DFT results

evGW0@r2SCAN predicts that GaCuMg2S4 in I-42m has a calculated widest gap in the density of states around EF of 2.863 eV and a calculated E_LUMO − E_HOMO of 2.863 eV.
HSE06 predicts that Zn3Cd3STe5 in P1 has a calculated widest gap in the density of states around EF of 1.522 eV and a calculated E_LUMO − E_HOMO of 1.522 eV.
r2SCAN+rVV10 predicts that bismuth replacing tellurium (BiTe) (site 3 of 7) in MoW3SeTe7 in P3m1 (1/21 substitution) (remark: doubtful: the moment doesn't fit the electron count, so bands are partly filled on this k-mesh) has a calculated widest gap in the density of states around EF of 0.331 eV and a calculated E_LUMO − E_HOMO of 0.000 eV.
HISS gives ReMg7C12 in Cm (far configuration) a calculated widest gap in the density of states around EF of 0.287 eV and a calculated E_LUMO − E_HOMO of 0.000 eV.
DD-RSH-CAM gives H substituting for F in K3SeO4F in I4/mcm (1 in 4) a calculated widest gap in the density of states around EF of 6.408 eV and a calculated E_LUMO − E_HOMO of 6.408 eV.
r2SCAN+rVV10 predicts that a neutral titanium monovacancy (VTi) in ordered TiCl1.5Br1.5 in P-62m (supercell size: 24 atoms) has a calculated widest gap in the density of states around EF of 0.873 eV and a calculated E_LUMO − E_HOMO of 0.848 eV.
GW (G0W0 from r2SCAN) predicts that Se substituting for O (site 3 of 4) in Be2La2O5 in C2/c (1 in 20) has a calculated widest gap in the density of states around EF of 6.212 eV and a calculated E_LUMO − E_HOMO of 6.212 eV.
r2SCAN+D3(BJ) predicts that iodine replacing sulfur (IS) in wurtzite cadmium sulfide in P63mc (1/24 substitution) has a calculated widest gap in the density of states around EF of 1.622 eV and a calculated E_LUMO − E_HOMO of 0.000 eV. In experiments on undoped CdS (P63mc), the band gap is 2.42 eV (bulk).
optB88-vdW predicts that a neutral S vacancy (site 3 of 5) in a sheet of Sn2PtS5Se (27-atom cell) has a calculated widest gap in the density of states around EF of 0.778 eV and a calculated E_LUMO − E_HOMO of 0.778 eV.
B1WC gives CsKMgPb in P21/m a calculated widest gap in the density of states around EF of 0.666 eV and a calculated E_LUMO − E_HOMO of 0.666 eV.
HSE06 gives tin replacing silicon (SnSi) in scheelite-type zirconium silicate (1/4 substitution) a calculated widest gap in the density of states around EF of 5.736 eV and a calculated E_LUMO − E_HOMO of 5.736 eV. Measurements on undoped ZrSiO4 (phase not stated) find a band gap of 6.5 eV (approximate).
HSE06 gives a neutral tellurium monovacancy (VTe) (site 6 of 9) in ordered ZnS0.1Te0.9 in P1 (supercell size: 40 atoms) a calculated widest gap in the density of states around EF of 1.719 eV and a calculated E_LUMO − E_HOMO of 1.719 eV.
GW (G0W0 from r2SCAN) gives GaIn7Se6S2 in P1 a calculated widest gap in the density of states around EF of 1.438 eV and a calculated E_LUMO − E_HOMO of 1.438 eV.
HSE06 predicts that sulfur replacing chlorine (SCl) (3-fold site) in alpha-Y2NCl3 (1/12 substitution) has a calculated widest gap in the density of states around EF of 2.888 eV, a calculated E_LUMO − E_HOMO of 1.487 eV, a total spin moment per cell of 1 Bohr magnetons and a largest single-site spin moment (m_max) of 0.741 Bohr magnetons.
HISS+SOC gives Li2BaSrSb2 in P-3m1 a calculated widest gap in the density of states around EF of 1.195 eV and a calculated E_LUMO − E_HOMO of 1.195 eV.
rMS-RPBEl predicts that germanium replacing aluminum (GeAl) in AlInCu2O4 in Imm2 (1/4 substitution) has a calculated widest gap in the density of states around EF of 0.461 eV and a calculated E_LUMO − E_HOMO of 0.000 eV.
r2SCAN+rVV10 gives a neutral oxygen monovacancy (VO) (site 3 of 3) in double perovskite PtNiLa2O6 (supercell size: 40 atoms) a calculated widest gap in the density of states around EF of 1.137 eV and a calculated E_LUMO − E_HOMO of 1.137 eV.
PBEsol gives a neutral phosphorus monovacancy (VP) (site 4 of 8) in ordered Ga0.125Al0.875P in P3m1 (supercell size: 64 atoms) (remark: doubtful: the moment doesn't fit the electron count, so bands are partly filled on this k-mesh) a calculated widest gap in the density of states around EF of 0.389 eV and a calculated E_LUMO − E_HOMO of 0.000 eV.
HSE06 predicts that rhenium replacing gallium (ReGa) in chalcopyrite silver gallium telluride (1/8 substitution) has a calculated widest gap in the density of states around EF of 0.957 eV and a calculated E_LUMO − E_HOMO of 0.957 eV. In experiments on undoped AgGaTe2 (I-42d), the band gap is 1.32 eV.
optPBE-vdW gives gallium replacing magnesium (GaMg) in Cd3MgSSe3 in Cm (1/4 substitution) a calculated widest gap in the density of states around EF of 0.702 eV and a calculated E_LUMO − E_HOMO of 0.000 eV.
BEEF-vdW gives KScSeTe in R3m a calculated widest gap in the density of states around EF of 0.969 eV and a calculated E_LUMO − E_HOMO of 0.969 eV.
r2SCAN+rVV10 gives manganese replacing molybdenum (MnMo) in Chevrel-phase Mo3Te4 (1/12 substitution) a calculated widest gap in the density of states around EF of 0.380 eV and a calculated E_LUMO − E_HOMO of 0.000 eV. Experiment gives undoped Mo3Te4 (hR15, R-3) a band gap of 0 eV (a metal, no gap).
DD-RSH-CAM gives silicon replacing tin (SiSn) in PbSnO3 (lead metastannate) in R-3c (1/6 substitution) a calculated widest gap in the density of states around EF of 3.512 eV and a calculated E_LUMO − E_HOMO of 3.512 eV. In the lab, undoped PbSnO3 (Fd-3m) shows a band gap of 2.8 eV (powder, UV-vis diffuse reflectance).
HSE06 gives indium replacing germanium (InGe) in Be2Ge2PAs3 in C2 (25% In-doped) a calculated widest gap in the density of states around EF of 0.757 eV and a calculated E_LUMO − E_HOMO of 0.000 eV.
r2SCANh gives sulfur replacing bromine (SBr) (site 2 of 3) in FeCuBr3I in P1 (1/12 substitution) (remark: doubtful) a calculated widest gap in the density of states around EF of 0.875 eV.
mBJ predicts that BaZrO3 (barium zirconate) in I4/mcm has a calculated widest gap in the density of states around EF of 4.137 eV and a calculated E_LUMO − E_HOMO of 4.137 eV. Experimentally, BaZrO3 (cubic perovskite, Pm-3m) has a band gap of 4.76 eV (UV-visible transmittance).
HSE06 gives BiVO4 (bismuth vanadate) in C2 a calculated widest gap in the density of states around EF of 4.270 eV and a calculated E_LUMO − E_HOMO of 4.270 eV.
PBE0+SOC predicts that gallium replacing indium (GaIn) in In2Ag2Se3Te in C2 (1/8 substitution) has a calculated widest gap in the density of states around EF of 1.542 eV and a calculated E_LUMO − E_HOMO of 1.542 eV.
r2SCAN predicts that P substituting for N (site 1 of 3) in a sheet of CuB2C8N8 (1 in 8) (remark: doubtful) has a calculated widest gap in the density of states around EF of 2.731 eV.
HSEsol gives a neutral indium-on-gallium antisite defect (InGa) (site 3 of 3) in Ga5InP6 in P-4m2 (supercell size: 24 atoms) a calculated widest gap in the density of states around EF of 2.012 eV and a calculated E_LUMO − E_HOMO of 2.012 eV.
HSE06 gives phosphorus replacing nitrogen (PN) (6-fold site) in Mg3BN3 (magnesium boron nitride) in P4/mmm (1/24 substitution) a calculated widest gap in the density of states around EF of 0.679 eV and a calculated E_LUMO − E_HOMO of 0.679 eV.
DD-r2SCANH predicts that sodium replacing aluminum (NaAl) (site 1 of 2) in SrAl4O7 (strontium dialuminate) in C2/c (1/8 substitution) (remark: doubtful) has a calculated widest gap in the density of states around EF of 5.010 eV. Measurements on SrAl4O7 (C2/c) find an optical gap of 5.11 eV (powder, doped with 15% Dy3+, combustion synthesis, UV absorption).